compound & symmetry & case & functional & net spin moment [Bohr magnetons per atom] & experimental value \\
\hline
CsCl-type RhFe & - & - & DFT-PBEsol & 2.11 & saturation moment per atom = 1.85 μB (CsCl-type, polycrystal, 52.0 at.% Rh; high-temperature ferromagnetic phase, extrapolated to 0 K, magnetization) \\
Y4NiCd & F-43m & - & DFT-PBE & 0.00 & - \\
Fe5Ni & Cmmm & uniaxial [100] strain of +0.5% & DFT-PBEsol & 1.92 & - \\
BaFeO3 & Pm-3m & using the SrFeO3 cell parameters & DFT-PBEsol & 0.69 & unstrained BaFeO3 (cubic perovskite, Pm-3m): saturation moment per atom = 0.7 μB (powder, in a saturating field, magnetisation) \\
CoCu & Cmmm & pressure: 20 GPa & DFT (LDA) & 0.79 & - \\
KCoO2 & Cmme & -2% biaxial strain in the (110) plane & DFT-PBEsol & 0.00 & - \\
Sc2MnSiN4 & P-6m2 & - & DFT-PBE & 0.55 & - \\
TiTaFe6 & P63/mmc & - & DFT-PBE & 1.34 & - \\
Ti & Im-3m & - & revPBE & 0.00 & - \\
AuMn & Pm-3m & using the NiMn cell parameters & WC & 1.66 & - \\
TiVS4 & - & sheet, on the lattice of HfVS4 & DFT-PBEsol & 0.17 & - \\
NaLiMn2O4 & P2 & uniaxial [001] strain of -1% & DFT-PBEsol & 0.00 & - \\